Calculated properties

Calculations on the (010) surface of Ti3Cr3S (Cm) (3.8 Å film) with DFT-LDA (remark: doubtful) yield a surface energy of 2.42 J/m². With MACE-MPA-0 (machine-learned potential), we obtain for trigonal Ti₂CN (P-3m1) a volume of 9.8 Å³ per atom. With WC, we obtain for cubic WV (Pm-3m) (remark: doubtful: it includes the strain energy of another functional's geometry) an energy of mixing from V and W in the Im-3m structure of -85.17 meV/atom. With r2SCAN meta-GGA, we obtain for substitutional S on the N site (next to 2 Hf, 1 Ti and 3 Zr) in monoclinic TiZr₂HfN₄ (P2/m) (12.5% S doping) a density of states within about 0.4 eV of the Fermi level of 0.322 states/eV per atom. With GGA-PBEsol, we obtain for a neutral vacancy on the Ni sublattice in triclinic NiCoSi₄ (P-1) (pure-element reservoirs, 36-atom supercell) a formation energy of 2.58 eV. With GGA-PBE, we obtain for a neutral Mg-on-Zn antisite (site 1 of 3) in MgZnO2 (P3m1) (36-atom cell) a calculated widest gap near the Fermi level of 1.762 eV and a calculated gap between filled and empty levels of 1.762 eV. In the lab, MgZnO2 (alloy, P63mc) shows a band gap of 4.5 eV (film). Calculations on O substituting for N (next to 1 Ge and 2 Si) in GeSi5N8 (I-4) (1 in 16) with r2SCAN meta-GGA yield a net spin moment of the cell of 1 μB and a largest spin moment on one atom of 0.363 μB. With GGA-PBE, we obtain for the (101) face of tetragonal Zr₂Zn (I4/mmm) (film thickness 9.5 Å) a mean distance to the nearest neighbour of 2.918 Å, a distance between the film's outermost nuclei of 7.976 Å and a shortest distance between two atoms of 2.873 Å. Calculations on the (001) face of monoclinic hafnium titanate (C2/m) (film thickness 14.5 Å) with GGA-PBE yield an electron affinity of 3.91 eV. Calculations on a two-dimensional structure of rhombohedral MoAsI (R3m) (number of layers: 5) with DFT-LDA yield a density of states within about 0.2 eV of the Fermi level of 0.363 states/eV per atom. With SCAN, we obtain for the (010) face of orthorhombic Cd₂BeSSe₂ (Imm2) (film thickness 12.3 Å) an electron affinity of 3.97 eV. Calculations on substitutional Ga on the Pb site in α-lead difluoride (substituted fraction x = 1/8) with GGA-PBEsol yield a net spin moment of the cell of 1 μB and a largest spin moment on one atom of 0.399 μB. Calculations on Ge substituting for As (site 5 of 5) in Ba7Ga4As9 (Pmmn) (1 in 18) with GGA-PBE (remark: doubtful: it includes the strain energy of another functional's geometry) yield a substitution energy of 1.47 eV. With GGA-PBEsol, we obtain for substitutional Mn on the Cd site in zinc-blende cadmium(II) telluride (F-43m) (substituted fraction x = 1/16) a lattice constant a of 6.478 Å, a mean distance from the doped site to its 4 nearest neighbours of 2.688 Å and a change in volume per atom of -0.881 %. With PET-MAD-S 1.6+D3(BJ) (machine-learned potential), we obtain for a two-dimensional structure of hexagonal tungsten disulphide (P6₃/mmc) (number of layers: 3) a cleavage energy of 0.51 J/m². Calculations on the (110) surface of zinc-blende GaSb (F-43m) (6.5 Å film) with SCAN yield a calculated band gap of 0.00 eV. In experiments on bulk GaSb (sphalerite, F-43m), the band gap is 0.7 eV.